First-principles data

| compound | space group | theory | remark | result | lab value |
|---|---|---|---|---|---|
| CuAu-ordered InAlAs2 | - | HSE06 | - | theoretical Eg (direct) 1.53 eV | - |
| 1T-HfSe2 | P-3m1 | r2SCAN+rVV10 | - | theoretical Eg (direct) 1.77 eV | smallest direct gap = 2.02 eV (1T, reflectivity) |
| rhombohedral MgMo6Cl14 | R-3, no. 148 | HSE06 | - | theoretical Eg (direct) 4.04 eV; bandgap calculated with spin–orbit coupling (SOC) 3.97 eV | - |
| LaBiO4 | C2/c | HSE06 | - | theoretical Eg (direct) 2.47 eV | - |
| Sr4Sm4Ga3AlO16 | P1 | HSE06 | 4f levels left out | theoretical Eg (direct) 5.44 eV | - |
| monoclinic SnTa4Nb4O21 | P2/c, no. 13 | HSE06 | - | theoretical Eg (direct) 2.88 eV; bandgap calculated with spin–orbit coupling (SOC) 2.76 eV | - |
| trigonal Ge2As2S6ClF | P3, no. 143 | HSE06+D3 | - | theoretical Eg (direct) 3.37 eV; bandgap calculated with spin–orbit coupling (SOC) 3.31 eV; ρ_calc 3.09 g cm⁻³; energy relative to competing phases 41 meV atom⁻¹ | - |
| Y2BeTe4 | Pnma | HSE06 | - | theoretical Eg (direct) 1.87 eV | - |
| tetragonal RbAg2NbS4 | I-42m, no. 121 | HSE06 | - | theoretical Eg (direct) 1.54 eV; bandgap calculated with spin–orbit coupling (SOC) 1.53 eV; ρ_calc 4.13 g cm⁻³; energy relative to competing phases 74 meV atom⁻¹ | - |
| tetragonal KTlLa4O4Te3 | I4mm, no. 107 | PBEsol | - | theoretical Eg (direct) 0.36 eV | - |
| orthorhombic SrHf2(CN2)5 | Pmmm, no. 47 | r2SCAN | - | theoretical Eg (direct) 1.97 eV | - |
| tetragonal Cu2SiS3 | P42/mnm, no. 136 | HSE06 | - | theoretical Eg (direct) 2.91 eV | Cu2SiS3 (Cc): band gap = 2.56 eV (powder) |
| monoclinic Ca3PbS4 | P21/m, no. 11 | HSE06 | - | theoretical Eg (direct) 3.40 eV; bandgap calculated with spin–orbit coupling (SOC) 2.93 eV | - |
| tetragonal BiOCl | - | HSE06 | - | theoretical Eg (direct) 4.11 eV; bandgap calculated with spin–orbit coupling (SOC) 3.23 eV | smallest direct gap = 3.5 eV (298 K, optical absorption), band gap = 3.4 eV |
| tetragonal Mg11As4Se5 | I-4m2, no. 119 | HSE06 | - | theoretical Eg (direct) 2.23 eV; bandgap calculated with spin–orbit coupling (SOC) 2.21 eV | - |
| Cs2LuYSi2S8 | P21 | HSE06 | - | theoretical Eg (direct) 4.03 eV | - |
| monoclinic V2Sb2O7 | P21/c, no. 14 | r2SCAN+U | - | theoretical Eg (direct) 2.43 eV; bandgap calculated with spin–orbit coupling (SOC) 2.38 eV | - |
| Na2SiB3 | R-3m | HSE06 | - | theoretical Eg (direct) 1.73 eV | - |
| orthorhombic MgCd2O3 | Cmc21, no. 36 | r2SCAN | - | theoretical Eg (direct) 1.30 eV | - |
| RbIn8As7Te2 | P-4m2 | HSE06 | - | theoretical Eg (direct) 0.49 eV; bandgap calculated with spin–orbit coupling (SOC) 0.41 eV | - |
| tetragonal La2HfN2S2 | I41/acd, no. 142 | r2SCAN | - | theoretical Eg (direct) 1.36 eV | - |
| tetragonal Li2Ba3B12Se3 | P-4m2, no. 115 | HSE06 | - | theoretical Eg (direct) 0.81 eV | - |
| monoclinic CsRbSiTe3 | C2/m, no. 12 | HSE06 | - | theoretical Eg (direct) 1.78 eV; bandgap calculated with spin–orbit coupling (SOC) 1.66 eV | - |
| Bi3ThGe5BO18 | P1 | r2SCANh | - | theoretical Eg (direct) 4.30 eV; ρ_calc 6.40 g cm⁻³ | - |
| tetragonal Ba3HfNb4O15 | P4bm, no. 100 | HSE06 | - | theoretical Eg (direct) 3.68 eV | - |
| monoclinic KTaMoO6 | Cc, no. 9 | HSE06 | - | theoretical Eg (direct) 4.25 eV; bandgap calculated with spin–orbit coupling (SOC) 4.11 eV; ρ_calc 4.69 g cm⁻³; energy relative to competing phases 3 meV atom⁻¹ | - |
| trigonal LiScHf3Te4Se4 | P3m1, no. 156 | HSE06 | - | theoretical Eg (direct) 0.79 eV | - |
| K6Na3Al3Sb2As4 | Ibam | HSE06 | - | theoretical Eg (direct) 1.92 eV; bandgap calculated with spin–orbit coupling (SOC) 1.72 eV | - |
| ReSb5O12(SO4)4 | R3 | HSE06 | - | theoretical Eg (direct) 1.45 eV; bandgap calculated with spin–orbit coupling (SOC) 1.38 eV | - |
| Ca7Si2As2 | Fd-3m | HSE06 | - | theoretical Eg (direct) 1.02 eV; bandgap calculated with spin–orbit coupling (SOC) 1.01 eV | - |
| orthorhombic Ba3PO2N2H | Pnma, no. 62 | HSE06 | - | theoretical Eg (direct) 3.89 eV; bandgap calculated with spin–orbit coupling (SOC) 3.75 eV | - |
| rhombohedral Ca3Zn2As2Se2 | R-3m, no. 166 | HSE06 | - | theoretical Eg (direct) 1.67 eV; bandgap calculated with spin–orbit coupling (SOC) 1.56 eV | - |